First-principles data

B2 calcium telluride by DFT-HSE06 -> computed direct gap Eg,dir 0.400 eV
SrIn2S2Se2 (space group Cccm) by DFT-HSE06 -> computed direct gap Eg,dir 2.952 eV
indium aluminum gallium antimonide (In₃Al₂GaSb₆) (space group P31m, trigonal), biaxially strained by +1.5% in the (0001) plane by PBE0-1/3 -> computed direct gap Eg,dir 1.781 eV, strain energy 5.136 meV atom⁻¹, average in-plane stress (tensile positive) 1.700 GPa
SbInF₆ (space group R3̄, rhombohedral) by r2SCAN0+SOC -> computed direct gap Eg,dir 5.956 eV
gallium aluminum nitride (Ga₂AlN₃) (space group P3m1, trigonal) by DD-RSH-CAM -> computed direct gap Eg,dir 4.145 eV; vs observed: Ga2AlN3 (alloy, P63mc): band gap = 4.09 eV (film, photoluminescence peak)
vanadium rhodium germanide (VRhGe) (space group F4̄3m, cubic), constrained to the VCoGe lattice by DFT-PBEsol -> computed direct gap Eg,dir 0.845 eV
Na2Pd3O4 (space group Immm) by r2SCAN+D3(BJ) -> computed direct gap Eg,dir 0.618 eV
cadmium mercury sulfide (Cd₅Hg₃S₈) (space group P3m1, trigonal) by LDA (VWN) (remark: doubtful: the gap is so narrow that the bands may be crossed or inverted) -> computed direct gap Eg,dir 0.094 eV
SnSi₃Ge₆ (space group Cm, monoclinic), +3.38% shear, axes [010] and [100] by DFT-HSE06 -> computed direct gap Eg,dir 1.138 eV, strain energy 3.559 meV atom⁻¹, shear stress τ 1.462 GPa
NaSr₄B₃N₆ (space group Im3̄m, cubic), constrained to the NaBa₄B₃N₆ lattice by DD-RSH-CAM -> computed direct gap Eg,dir 4.228 eV
Sr3CaSe8 (space group P2), +2.4% uniaxial strain along [001] by TPSSh -> computed direct gap Eg,dir 1.337 eV
Sr₂Cu₂PAs (space group P6̄m2, hexagonal) by DFT-HSE06 (remark: doubtful) -> computed direct gap Eg,dir 1.080 eV